Computed values

## NbMoCr2C2 [P4mm]
DFT (r2SCAN) results
lattice constant a: 3.075 Å
lattice constant c: 7.109 Å
density: 7.826 g/cm³
mean distance to the nearest neighbour: 2.027 Å
shortest distance between two atoms: 1.930 Å

## monoclinic Zr3Nb2CN4 [Cm]
DFT (r2SCAN) results
lattice constant a: 5.562 Å
lattice constant b: 3.210 Å
lattice constant c: 13.18 Å

## trigonal MnCu3Al6 [P3m1], nickel-on-aluminum substitution (Ni(Al)) (site 3 of 6), substituted fraction x = 1/24
DFT-PBEsol results
lattice constant a: 4.067 Å
lattice constant c: 10.01 Å
mean distance from the doped site to its 11 nearest neighbours: 2.623 Å
change in volume per atom: -0.986 %

## Hf4Sb2AsP [P-3m1]
DFT (r2SCAN) results
lattice constant a: 3.852 Å
lattice constant c: 13.13 Å
density: 10.47 g/cm³
mean distance to the nearest neighbour: 2.692 Å
shortest distance between two atoms: 2.584 Å

## K2Pd3Se4 [Fddd]
DFT (r2SCAN) results
lattice constant a: 6.354 Å
lattice constant b: 11.02 Å
lattice constant c: 26.57 Å
measured: a = 10.954 Å (Guinier X-ray powder diffraction, on the paper's own axes)

## monoclinic In4AlP3As2 [Cm], selenium-on-arsenic substitution (Se(As)), substituted fraction x = 1/6
DFT (r2SCAN) results
lattice constant a: 7.232 Å
lattice constant b: 21.02 Å
lattice constant c: 4.163 Å
mean distance from the doped site to its 4 nearest neighbours: 2.694 Å
change in volume per atom: 1.436 %

## tetragonal La2Pd4AgSi3 [P-4m2], gold-on-palladium substitution (Au(Pd)) (site 2 of 3), substituted fraction x = 1/16
DFT (r2SCAN) results
lattice constant a: 4.350 Å
lattice constant c: 10.10 Å
mean distance from the doped site to its 4 nearest neighbours: 2.543 Å
change in volume per atom: 0.488 %

## monoclinic Sr2GeO4 [P2_1/c], palladium-on-germanium substitution (Pd(Ge)), substituted fraction x = 1/4
DFT-PBEsol results
lattice constant a: 5.819 Å
lattice constant b: 7.229 Å
lattice constant c: 11.07 Å
mean distance from the doped site to its 4 nearest neighbours: 1.921 Å
change in volume per atom: 1.087 %